Computed values

Q: What does r²SCAN give for Cu<sub>2</sub>YLaSb<sub>4</sub> (space group P4mm, no. 99) (+2.4% axial strain in the [100] direction)?
A: The unit-cell edge length c is 10.17 Å, the calculated density is 7.232 g/cm3, the mean nearest-neighbour distance is 2.906 Å, the distance from yttrium to the closest atom in its first coordination shell is 3.223 Å, the longest Y bond length in the first coordination shell is 3.308 Å and the avg. transverse strain ε<sub>T</sub> is -0.841 %.

Task: estimate the PW91 result for Ni<sub>3</sub>Hf<sub>2</sub>Si<sub>4</sub> (space group Cmce, no. 64) (ε<sub>biax</sub> = +3% in the (001) plane, all other strains zero).
Answer: density of states within about 0.4 eV of the Fermi energy 0.439 states/eV per atom

Task: estimate the r²SCAN result for thorium titanate (space group C2/c, no. 15).
Answer: static dielectric constant κ 34.0

Task: estimate the GGA-PBE result for Hf<sub>2</sub>Si<sub>2</sub>SO<sub>7</sub> (space group Cm, no. 8) ([100]–[010] shear strain: +5.4%).
Answer: ΔE vs. the undeformed cell 5.454 meV per atom and τ 2.554 GPa

Q: What does B3LYP give for Hf3S4Se2 (space group P-3m1) (P-3m1 order with 33% unlike pairs)?
A: The theoretical band gap E<sub>g</sub> is 1.67 eV.

Q: What does GGA-PBEsol give for scheelite-type samarium(III) arsenate (-3.6% axial strain in the [100] direction)?
A: The net spin moment is 0.83 Bohr magnetons per atom.

Q: What does GGA-PBEsol give for Li<sub>2</sub>HOI (space group Pnma, no. 62)?
A: The electron band mass is 0.40 m_0.

Q: What does PET-OMat-S (machine-learned potential) give for Al<sub>3</sub>Ga<sub>3</sub>P<sub>5</sub>Sb (space group P3m1, no. 156)?
A: The formation enthalpy is -0.40 eV atom⁻¹.

Task: estimate the DFT-LDA result for SnO2 (space group P3221) (remark: doubtful: it includes the strain energy of another functional's geometry).
Answer: total energy with respect to the C2221 structure -132.0 meV per atom

Q: What does PET-OMAD-S (machine-learned potential) give for layered LCO (space group R-3m, no. 166) (remark: without LO-TO splitting)?
A: The ω<sub>max</sub>(Γ) is 597 cm-1.
Experiment gives it a highest zone-centre phonon of 595 cm⁻¹ (rhombohedral layered, Raman spectroscopy).

Q: What does r²SCAN give for PbMg2SeTe2 (space group Cm) (on the lattice of PbCd2SeTe2) (remark: without LO-TO splitting)?
A: The ω<sub>max</sub>(Γ) is 273 cm-1.

Q: What does GGA-PBEsol give for Fe<sub>2</sub>Sc (space group Fd-3m, no. 227)?
A: The atomic volume is 13.3 Å³/atom.
Measurements on it find a volume of 14.53 Å³/atom (diffraction).